Computed values

1. cubic O8 Sr6 Zr1 (Fm-3m): r2SCAN highest mode slope 3.4 cm-1/GPa, highest mode Gruneisen parameter 0.55, least Gruneisen parameter of modes from 50 cm-1 0.55, bulk modulus 93 GPa
2. tetragonal N5 Sc4 Ti1 (I4/mmm): r2SCAN highest mode slope 3.0 cm-1/GPa, highest mode Gruneisen parameter 1.07, least Gruneisen parameter of modes from 50 cm-1 0.53, bulk modulus 225 GPa
3. cubic La4 Sb3 (I-43d): r2SCAN+rVV10 highest mode slope 4.1 cm-1/GPa, highest mode Gruneisen parameter 1.70, least Gruneisen parameter of modes from 50 cm-1 0.4, bulk modulus 60 GPa
4. monoclinic B4 Ce1 Cl1 H2 O8 (Cc): r2SCAN+U highest mode slope 0.2 cm-1/GPa, highest mode Gruneisen parameter 0.01, least Gruneisen parameter of modes from 50 cm-1 -0.13, bulk modulus 79 GPa
5. pyrochlore gadolinium hafnate: r2SCAN highest mode slope 4.5 cm-1/GPa, highest mode Gruneisen parameter 1.04, least Gruneisen parameter of modes from 50 cm-1 0.8, bulk modulus 182 GPa
6. tetragonal Ba1 Dy2 O5 Pd1 (P4/mbm): r2SCAN highest mode slope 5.8 cm-1/GPa, highest mode Gruneisen parameter 1.22, least Gruneisen parameter of modes from 50 cm-1 0.75, bulk modulus 150 GPa
7. cubic Bi1 Ni1 Se1 (P213): r2SCAN highest mode slope 4.4 cm-1/GPa, highest mode Gruneisen parameter 1.97, least Gruneisen parameter of modes from 50 cm-1 0.6, bulk modulus 90 GPa
8. X2-LSO: r2SCAN highest mode slope 6.7 cm-1/GPa, highest mode Gruneisen parameter 0.71, bulk modulus 106 GPa; vs experiment: bulk modulus 113 GPa (polycrystal, 295 K, impulse excitation)
9. tetragonal Be1 S2 Zn1 (I-42d): r2SCAN highest mode slope 9.7 cm-1/GPa, highest mode Gruneisen parameter 1.52, least Gruneisen parameter of modes from 50 cm-1 -0.2, bulk modulus 87 GPa
10. TiAu4 (I4/m): r2SCAN highest mode slope 2.6 cm-1/GPa, highest mode Gruneisen parameter 1.99, least Gruneisen parameter of modes from 50 cm-1 1.99, bulk modulus 157 GPa
11. cubic Ga1 Li2 Pt1 (F-43m): r2SCAN highest mode slope 5.7 cm-1/GPa, highest mode Gruneisen parameter 1.22, least Gruneisen parameter of modes from 50 cm-1 1.22, bulk modulus 92 GPa
12. tetragonal La2 Mo1 O6 (I-42m): r2SCAN highest mode slope 5.5 cm-1/GPa, highest mode Gruneisen parameter 0.61, least Gruneisen parameter of modes from 50 cm-1 -2.6, bulk modulus 107 GPa
13. CsNb(PO4)2 (C2/m): r2SCAN highest mode slope 6.2 cm-1/GPa, highest mode Gruneisen parameter 0.12, least Gruneisen parameter of modes from 50 cm-1 -1.1, bulk modulus 25 GPa
14. monoclinic Al3 Mn4 (C2/m): r2SCAN highest mode slope 5.4 cm-1/GPa, highest mode Gruneisen parameter 1.20, least Gruneisen parameter of modes from 50 cm-1 -0.4, bulk modulus 73 GPa
15. Na6O(SO4)2 (Fm-3m): r2SCAN highest mode slope 6.9 cm-1/GPa, highest mode Gruneisen parameter 0.30, least Gruneisen parameter of modes from 50 cm-1 0.1, bulk modulus 49 GPa
16. MgHg2Cd2Se5 (I-4m2): r2SCAN+rVV10 highest mode slope 6.2 cm-1/GPa, highest mode Gruneisen parameter 1.11, least Gruneisen parameter of modes from 50 cm-1 -2.0, bulk modulus 53 GPa